Simulation summary

Q: What does AM05 give for aluminum at a substitutional site in hexagonal-diamond Ge (1 of 36 replaced) (remark: doubtful: it includes the strain energy of another functional's geometry)?
A: The ΔE_sub is 0.4 eV.

Q: What does HSE06@PBE give for the (11-20) rhombohedral ordered Ge0.5Si0.5C surface (R3m, #160) (H-capped slab of thickness 4.7 Å)?
A: The calculated band gap is 3.8 eV.

Q: What does PW91 give for the (11-20) trigonal TiW2 surface (P-3m1, #164) (film thickness 11.1 Å) (remark: doubtful: it includes the strain energy of another functional's geometry)?
A: The γ_surf is 2.6 J m⁻².

Q: What does DFT-PBEsol give for the (11-20) rhombohedral ordered Cd0.4Zn0.6S surface (R3m, #160) (film thickness 7.8 Å)?
A: The ionization potential is 6.1 eV.

Q: What does DFT (LDA) give for the (010) surface of MgAl4 (P-1) (18.8 Å film)?
A: The density of states within about 0.2 eV of the Fermi energy is 0.404 states/eV per atom.

Q: What does DFT-PBE give for monoclinic CoIrNi6Ge4Si4 (Pm, #6)?
A: The density of states within about 0.4 eV of the Fermi energy is 0.332 states/eV per atom and the enthalpy of mixing ΔH_mix from the Pm end members CoNi3Ge2Si2 and IrNi3Ge2Si2 is 0.322 meV/atom.

Task: estimate the PET-OMAD-S (machine-learned potential) result for monoclinic In4N3As (Cm, #8).
Answer: formation energy per atom 0.1 eV atom⁻¹

Q: What does DFT-HSE06 give for the (111) Si surface (H-capped slab of thickness 6.3 Å)?
A: The CBM depth below vacuum is 3.2 eV.

Q: What does DFT (LDA) give for the (11-20) surface of In2Al3Sb5 (R3m) (6.7 Å film)?
A: The ionization potential is 5.0 eV.

Q: What does DFT-r2SCAN give for a neutral titanium vacancy in orthorhombic TiTaSi4 (F222, #22) (supercell of 36 atoms)?
A: The density of states within about 0.4 eV of the Fermi energy is 0.291 states/eV per atom.

Q: What does RPBE give for a sheet of Mo2S3Te?
A: The calculated band gap is 1.5 eV.

Task: estimate the DFT (LDA) result for a neutral titanium-on-niobium antisite in monoclinic TiNb2Al9 (C2/m, #12) (supercell of 24 atoms).
Answer: mean outward relaxation of the nearest neighbours around the defect -0.013 angstrom and greatest distance moved by any host atom 0.022 angstrom

Q: What does DFT-PBEsol give for monoclinic ordered Hf0.5Zr0.5O2 (P2_1, #4)?
A: The average bond length from Zr to its 7 closest atoms is 2.151 angstrom.

Q: What does rVV10 give for As substituting for Se in HfSnS3Se (P3m1) (1 in 4)?
A: The unit cell dimension a is 3.714 angstrom, the c is 12.05 angstrom, the ⟨dNN⟩ (dopant site, 3-fold coordination) is 2.766 angstrom and the ΔV/V (per-atom volumes) is -0.530 %.

Q: What does PBE+D3(BJ) give for GaAl2B3N6 (Cm)?
A: The calculated widest band gap in the vicinity of the Fermi level is 1.503 eV and the calculated E_LUMO − E_HOMO is 1.503 eV.

Q: What does DFT (LDA) give for orthorhombic Nb3WO8 (C222, #21)?
A: The density of states within about 0.4 eV of the Fermi energy is 0.208 states/eV per atom.

Q: What does DFT-PBE give for a neutral hydrogen vacancy in a sheet of LiOH (supercell of 24 atoms)?
A: The total spin moment per cell is 1 Bohr magnetons and the highest spin moment of any atom is 0.720 Bohr magnetons.

Task: estimate the DFT-PBE result for the (11-20) trigonal ordered W0.5Mo0.5N surface (P3m1, #156) (film thickness 8.7 Å) (remark: doubtful: it includes the strain energy of another functional's geometry).
Answer: γ_surf 1.3 J m⁻²

Task: estimate the rev-vdW-DF2 result for hexagonal ordered W0.75Mo0.25Se2 (P-6m2, #187).
Answer: calculated widest band gap in the vicinity of the Fermi level 0.899 eV and calculated E_LUMO − E_HOMO 0.899 eV

Q: What does DFT-PBEsol give for the (110) cubic InBi surface (F-43m, #216) (film thickness 9.5 Å)?
A: The ionization potential is 4.2 eV.

Q: What does DFT-PBEsol give for dhcp Ag?
A: The unit cell dimension a is 2.870 angstrom and the c is 9.371 angstrom.
In the lab, Ag (P63/mmc) shows a = 2.886, c = 10 Å (diffraction).

Task: estimate the DFT-r2SCAN result for the (110) surface of Ba2YNbO6 (Fm-3m) (8.9 Å film).
Answer: γ_surf 1.4 J m⁻²

Q: What does DFT (LDA) give for a (001) film of NbB (about 8 Å thick)?
A: The calculated band gap is 0.0 eV.

Q: What does rVV10 give for the (110) tetragonal ordered Ta0.5Nb0.5Ru surface (P4/mmm, #123) (film thickness 10.7 Å) (remark: doubtful: it includes the strain energy of another functional's geometry)?
A: The γ_surf is 2.5 J m⁻².